| Formula | Symmetry | Case | Functional | Remark | Result | experiment |
|---|---|---|---|---|---|---|
| orthorhombic zirconium tantalum carbide ZrTa2C3(010) | Immm | 9.1 Å thin film | GGA-PBE | - | E_surf 1.47 J/m2 | - |
| CuPt-ordered AlAs2Ga(11-20) | - | 10.0 Å thin film | HSE06@PBE | - | E_vac − E_VBM 5.49 eV | - |
| orthorhombic tungsten titanium silicide WTi3Si4 | Pmm2 | Mn_Ti defect (site 1 of 3), 1 out of 12 | r²SCAN | - | lattice constant a 3.055 angstrom; lattice constant b 7.975 angstrom; c-axis lattice parameter 4.776 angstrom; ⟨d⟩ from the doped site to its 12 NNs 2.699 angstrom; volume change per atom -1.432 % | - |
| Co-Pd compound Co2Pd | - | (001) surface slab, ≈12-Å-thick layer, film plane {110} in the underlying cubic frame | GGA-PBEsol | - | WF 4.34 eV | - |
| orthorhombic GePd4Pt2Si2 | Amm2 | - | GGA-PBE | - | N(E) within ~0.4 eV of E_F 0.218 states/eV per atom | - |
| C49 Si2Ti(100) | Cmcm | 5.3 Å thin film | GGA-PBEsol | - | WF 4.44 eV | Si2Ti (Fddd): work function 3.95 eV |
| CoNiGeSi | P21 | - | SevenNet-0 (machine-learned potential) | - | mean atomic volume 11.8 Å³ per atom | - |
| Cu4TiP2As2 | P4/mmm | neutral P vacancy (8-fold site), 36-atom cell | r²SCAN | - | N(E) within ~0.4 eV of E_F 0.393 states/eV per atom | - |
| tetragonal O2Sm2Te | I4/mmm | - | GGA-PBEsol | - | lattice constant a 3.951 angstrom; c-axis lattice parameter 12.66 angstrom; crystal density 7.737 g/cm3; mean nearest-neighbour (NN) spacing 2.509 angstrom; smallest interatomic separation 2.271 angstrom | a = 3.998, c = 12.655 Å (X-ray diffraction) |
| hexagonal MoS2Se2Ta | P-6m2 | Sb_Mo defect, (0001) biaxial strain ε_∥ = -3% (ordered-cell indexing), 1 of 4 sublattice sites | r2SCAN+rVV10 | doubtful: it includes the strain energy of another functional's geometry | substitutional energy 5.98 eV | - |
| orthorhombic Br3Cl3Ru2 | Amm2 | neutral V_Br defect (site 2 of 2), vs. pure elements, 32 atoms/cell | PET-OMat-S (machine-learned potential) | doubtful: it includes the strain energy of another functional's geometry | formation energy E_f 2.19 eV | - |
| NiFe | R-3m | (10-10) surface, 5.7 Å film | GGA-PBE | - | magnetization M 1.72 μB/atom | - |
| rhombohedral Cl12Cs4Ga2LiNa | R3m | - | PBE+D3(BJ) | doubtful: it includes the strain energy of another functional's geometry | enthalpy of mixing ΔH_mix from the R-3m end members Cs2LiGaCl6 and Cs2NaGaCl6 0.383 meV per atom | - |
| orthorhombic CFe2SiTh(100) | Cmcm | 7.7 Å thin film | GGA-PBEsol | - | magnetization M 0.26 μB/atom | - |
| rhombohedral indium gallium aluminum nitride InGa2Al2N5 | R3m | - | mBJ | - | calculated widest DOS gap near the Fermi level E_F 1.859 eV; calculated energy gap between occupied and unoccupied states 1.859 eV | - |
| CsRbSnBrCl5 | Imm2 | - | GGA-PBE | - | enthalpy of mixing ΔH_mix from the F-43m end members CsRbSnBr6 and CsRbSnCl6 1.975 meV per atom | - |
| trigonal Pt-Cu compound PtCu5(10-10) | P-3m1 | 6.8 Å thin film | r²SCAN | - | N(E) within ~0.2 eV of E_F 0.360 states/eV per atom | - |
| cubic Na(001) | Pm-3n | 14.1 Å thin film | r²SCAN | - | N(E) within ~0.2 eV of E_F 0.484 states/eV per atom | - |
| MgO | Fm-3m | (110) surface, 22.5 Å film | GGA-PBE | - | E_vac − E_VBM 4.67 eV | MgO (Fm-3m): ionisation energy 6.7 eV (MIES) |
| cubic Cl2Sr | - | Ca_Sr defect, 1 out of 16 | HSE | - | calculated widest DOS gap near the Fermi level E_F 6.692 eV; calculated energy gap between occupied and unoccupied states 6.692 eV | undoped Cl2Sr (Fm-3m): band gap 7.5 eV |
| tetragonal Rh-Cu-Al compound RhCuAl4(100) | I422 | 12.0 Å thin film | GGA-PBEsol | - | mean nearest-neighbour (NN) spacing 2.492 angstrom; separation of the film's two opposite outermost atomic planes 10.48 angstrom; smallest interatomic separation 2.451 angstrom | - |
| C14 Laves phase LuOs2 | - | - | GGA-PBE | - | N(E) within ~0.4 eV of E_F 0.897 states/eV per atom | - |
| AlNZr2 MAX phase(10-10) | - | 14.0 Å thin film | DFT-LDA | - | WF 4.01 eV | - |
| GeS2-II(110) | - | 9.8 Å thin film | PBEsol+D3(BJ) | doubtful: it includes the strain energy of another functional's geometry | E_surf 0.79 J/m2 | - |
| fluorite-type CoSi2 | - | Pd_Co defect, x_Pd = 12.5% | AM05 | - | N(E) within ~0.4 eV of E_F 0.303 states/eV per atom | - |
| orthorhombic yttrium cobalt carbide YCoC2(010) | Amm2 | 6.8 Å thin film | GGA-PBE | - | WF 4.08 eV | - |
| marcasite FeTe2 | Pnnm | - | GGA-PBEsol | doubtful | ΔH_f -0.26 eV/atom | formation enthalpy -17.2 kcal/mol, or -0.249 eV/atom (298 K) |
| rhombohedral In2PSb | R3m | - | GGA-PBE | - | mean atomic volume 31.3 Å³ per atom | - |
| SnSi7Ge8 | F-43m | - | GFN1-xTB (tight binding) | - | bulk modulus 75 GPa | - |
| CsRbZrCl6 | F-43m | neutral Li interstitial, 36-atom cell | GGA-PBE | - | largest host-atom relaxation distance 0.107 angstrom | - |
| InBP2 | R3m | neutral In vacancy, 28-atom cell | GGA-PBEsol | - | N(E) within ~0.4 eV of E_F 0.173 states/eV per atom | - |
| monoclinic zirconium titanium nitride ZrTi4N5 | C2/m | neutral V_N defect (next to 6 Ti), cell size N_atoms = 30 | GGA-PBEsol | - | N(E) within ~0.4 eV of E_F 0.417 states/eV per atom | - |